Computed values

crystal; space group; case; functional; remark; result; measured
La2 Rh1 Si3 (10-10) surface; P6/mmm, no. 191; terminated by a half-occupied layer of La over 2 Si; r2SCAN; -; isotropic surface stress f (tensile positive) 0.0 N/m; -
Na1 P2 S6 Tb1 (101) surface; P-1, no. 2; terminated by 2 S over S, from the bulk band edges; r2SCAN; 4f levels left out; electron affinity 3.33 eV; -
Cu1 Sc1 Se3 Sr1; P21/m, no. 11; N atom occupying a Se lattice site (N_Se), at (0.55, 0.25, 0.84), Wyckoff 2e, for the growth condition that minimizes the defect's E_f; r2SCAN with HSE06 band edges; further charges may be stable; defect formation energy at the valence band maximum (q = -1) 2.71 eV; -
Ge2TeSe; Pm; N on Se's site, in the growth that favours it most; r2SCAN+rVV10 with HSE06 band edges; -; defect formation energy at mid-gap 1.76 eV; -
silicon (Si); -; Co interstitial migration, diamond-cubic, q = 0, unpaired electrons: 1; CCSD(T) embedded in RPA+; The program warned of embedding_open_shell_cut; barrier to long-range migration in 3D 0.45 eV; -
Ge1 K2 Se3; P-1, no. 2; As atom occupying a Se lattice site (As_Se), crystallographic site 2i, (x, y, z) = (0.28, 0.96, 0.47); r2SCAN+rVV10 with HSE06 band edges; -; "number of unpaired electrons in the +1 charge state 0.00; number of unpaired electrons in the 0 charge state 1; number of unpaired electrons in the -1 charge state 0.00"; -
Ca2 Ga1 Mn1 O5 (110) surface; Ima2, no. 46; terminated by a half-occupied layer of Mn over CaO; r2SCAN; -; WF 2.95 eV; -
C14H16CdN2O6S (001) surface; C2/c, no. 15; terminated by H over 2 O; r2SCAN+rVV10; -; H surface-atom displacement along the outward normal, referenced to the slab center -0.01 Å; -
LaVO4; P21/c; Mo on V's site; r2SCAN with HSE06 band edges; -; "transition level ε(+/0) measured from the VBM 4.04 eV; transition level ε(+/0) measured down from the CBM 1.11 eV"; -
Na2 O8 P2 V1 (010) surface; P21/c, no. 14; terminated by Na over O and O, from the bulk band edges; HSE06; -; ionization energy 6.51 eV; -
HfSiO4; I41/amd; Al on Si's site next to B on Si's site; HSE06; "the host may rearrange around Al_Si–B_Si(+1); Al_Si–B_Si can rearrange into a lower defect"; binding energy (isolated defects minus complex) for p-type limit, EF = Ev 0.34 eV; -
Ge1 O16 Sn7; Immm, no. 71; N atom occupying an O lattice site (N_O), at fractional coordinates (0, 0.19, 0.38), position 8l; r2SCAN with HSE06 band edges; further charges may be stable; FWHM at 300 K of the luminescence from hole capture by a centre of charge -1 0.63 eV; -
silica (SiO2); C2221, no. 20; N atom occupying an O lattice site (N_O), 4b site (0, 0.15, 0.25), under growth conditions most favorable to the defect; r2SCAN with HSE06 band edges; -; "defect formation energy at the valence band maximum (q = +1) 1.27 eV; defect formation energy at the valence band maximum (q = 0) 2.61 eV; defect formation energy at the valence band maximum (q = -1) 6.33 eV"; -
Ag1 Bi1 Cl2 S1; Cmcm, no. 63; Bi-on-Ag antisite (Bi_Ag); r2SCAN with HSE06 band edges; further charges may be stable; FWHM at 300 K of the luminescence from hole capture by a centre of charge +1 0.54 eV; -
Ba1 Nb5 O8 (110) surface; P4/m, no. 83; terminated by O (out of NbO2) over NbO (out of NbO2), NbO2 and BaNb; r2SCAN; -; surface energy 1.26 J/m^2; -
rutile germanium dioxide; P42/mnm, no. 136; -; r2SCAN; -; formation enthalpy -1.82 eV per atom; formation enthalpy = -580.1 kJ/mol (298.15 K)
indium monotelluride (InTe); R-3m, no. 166; F atom occupying a Te lattice site (F_Te); HSE06; -; "transition level ε(+/-) measured from the VBM 0.37 eV; transition level ε(+/-) measured down from the CBM 0.59 eV"; -
Ba2Y2O5; C2/m; Mn on Y's site; HSE06; further charges may be stable; "transition level ε(2+/+) measured from the VBM 0.60 eV; transition level ε(2+/+) measured down from the CBM 3.74 eV; transition level ε(+/0) measured from the VBM 1.24 eV; transition level ε(+/0) measured down from the CBM 3.11 eV; transition level ε(0/-) measured from the VBM 1.99 eV; transition level ε(0/-) measured down from the CBM 2.36 eV"; -
beryllium diphosphide (BeP2); P41212, no. 92; (111) face, terminated by BeP2 over 3 P; r2SCAN; -; Be surface-atom displacement along the outward normal, referenced to the slab center -0.74 Å; -
Al1 Au2 (013) surface; Pnma, no. 62; terminated by AuAl over Au; r2SCAN; -; isotropic surface stress f (tensile positive) 2.0 N/m; -
Ba4 Nb2 O12 Te1; R3m, no. 160; native Te interstitial (Te_i), at the defect's most favorable μ limit; r2SCAN with HSE06 band edges; further charges may be stable; defect formation energy at mid-gap 4.44 eV; -
Ga2 Hf1 Zr3 (111) surface; Fmm2, no. 42; terminated by Hf over Ga and, on the other side, terminated by Zr over Ga, Zr and Zr; r2SCAN; -; "average surface energy of the two slab faces 1.85 J/m^2; directionally averaged mean tensile surface stress f 1.9 N/m"; -
Cd2 Te3 Zn1 (101) surface; Cc, no. 9; terminated by Te over Cd2ZnTe, from the bulk band edges; r2SCAN+rVV10; -; electron affinity 4.11 eV; -
barium monosilicide (BaSi); Cmcm, no. 63; (110) face, terminated by Ba over Si; r2SCAN; -; surface energy 0.86 J/m^2; -